Computed values

Mn<sub>2</sub>SrAs<sub>2</sub> (No. 139), at p = 0.5 GPa by DFT-PBEsol => volume 19.3 A^3/atom
Au5Cu (P4/mmm) by DFT-r2SCAN => volume 16.5 A^3/atom
ordered Cs<sub>0.5</sub>Rb<sub>0.5</sub>VN<sub>2</sub> (No. 216) by DFT-PBEsol => ΔH<sub>f</sub> -0.87 eV per atom
CaHgI2 (R-3m) by DFT-HSE06 => calculated smallest direct gap 4.112 eV
SrNi2F6 (P-31m) by PET-OMat-S (machine-learned potential) => C44 38.97 GPa, ν<sub>H</sub> 0.322, polycrystalline P-wave velocity 5.141 km/s, isotropic aggregate V<sub>S</sub> 2.634 km/s, θ<sub>D</sub> from elastic constants 362.2 K
ordered Cd<sub>0.5</sub>Hg<sub>0.25</sub>Zn<sub>0.25</sub>S (No. 25) by OFR2 (remark: doubtful) => harmonic average of the effective mass of holes over crystal directions 0.291 m₀
TaNb3Mo3Al (R3) by PET-OMAD-S (machine-learned potential) => C44 86.27 GPa, ν<sub>H</sub> 0.321, polycrystalline P-wave velocity 5.414 km/s, isotropic aggregate V<sub>S</sub> 2.781 km/s, θ<sub>D</sub> from elastic constants 364.2 K
InSc<sub>2</sub>N<sub>3</sub> (No. 47) by DFT-r2SCAN => θ<sub>D</sub> from elastic constants 702.3 K
RhIr<sub>2</sub>Fe (No. 119) by HISS => volume 13.5 A^3/atom
wurtzite CdS (P63mc) by DFT-r2SCAN => volume 25.5 A^3/atom [experiment: volume 25.12 Å³/atom (diffraction)]
MoZnO<sub>4</sub> (No. 13), under uniaxial strain of +1.5% in the [001] direction by LC-ωPBE => calculated energy gap 9.16 eV [experiment: unstrained MoZnO4 (wolframite, P2/c): band gap 3.22 eV]
Zn<sub>2</sub>FePd<sub>3</sub> (No. 123), with the lattice vectors of Pd<sub>3</sub>FeCu<sub>2</sub> by DFT-PBEsol => magnetic moment per atom 0.56 Bohr magnetons per atom